First-principles data

Mg$_2$SiO$_4$ (P$\bar{3}$m1, No. 164); rigid-ion Morse (force field); mean atomic volume: 10.8 A^3/atom; vs measured: Mg2SiO4 (Pnma): volume = 10.34 Å³/atom (diffraction)
TaNb$_2$VC$_4$ (Pmmm, No. 47); r²SCAN+D3(BJ)-ATM; mean atomic volume: 10.7 A^3/atom
Al$_2$InNAs$_2$ (P3m1, No. 156), (0001) plane strained biaxially by +1.5%; SCAN0; mean atomic volume: 20.0 A^3/atom
Ga$_2$In$_3$AsSb$_4$ (R3m, No. 160), ε_[0001] = -1.5%, uniaxial; SOGGA; mean atomic volume: 30.3 A^3/atom
ZnAgCdPt (P4mm, No. 99); PET-MAD-S 1.6 (machine-learned potential); mean atomic volume: 16.8 A^3/atom
YCaPS (R3m, No. 160); DFT-r2SCAN; mean atomic volume: 23.4 A^3/atom
AgSr$_2$LiO$_4$ (P4/mmm, No. 123); DFT-PBEsol; mean atomic volume: 13.6 A^3/atom
C54-TiSi$_2$, (100) plane strained biaxially by +1.6%; DFT-PBEsol; mean atomic volume: 14.2 A^3/atom; vs measured: unstrained TiSi2 (Fddd): volume = 14.14 Å³/atom (diffraction)
WO$_2$ (Fm$\bar{3}$m, No. 225), under 15 GPa; mBEEF; mean atomic volume: 9.4 A^3/atom; vs measured: WO2 (P21/c) at ambient pressure: volume = 11.09 Å³/atom (diffraction)
Sn2S (P63/mmc); mBEEF; mean atomic volume: 23.9 A^3/atom
omega-Zr (P6/mmm, No. 191); SevenNet-0 (machine-learned potential); mean atomic volume: 23.2 A^3/atom; vs measured: Zr (Im-3m): volume = 23.72 Å³/atom (diffraction)
NbTiSb (I4/mmm, No. 139); PET-MAD-S 1.6 (machine-learned potential); mean atomic volume: 19.4 A^3/atom
alpha-quartz SiO$_2$ (P3$_2$21, No. 154); DFT-r2SCAN; mean atomic volume: 12.6 A^3/atom; vs measured: volume = 12.58 Å³/atom (298 K, diffraction)
Ti3Mo2Si2C7 (R3m), -1.5% biaxial strain in the (0001) plane; r²SCAN+rVV10; mean atomic volume: 11.9 A^3/atom
15R-SiC (R3m, No. 160), (11$\bar{2}$0) plane strained biaxially by +0.8%; MACE-MPA-0 (machine-learned potential); mean atomic volume: 10.7 A^3/atom; vs measured: unstrained SiC (P3m1): volume = 10.33 Å³/atom (diffraction)
InCdCrF$_6$ (P312, No. 149); DFT-HSE06; mean atomic volume: 17.9 A^3/atom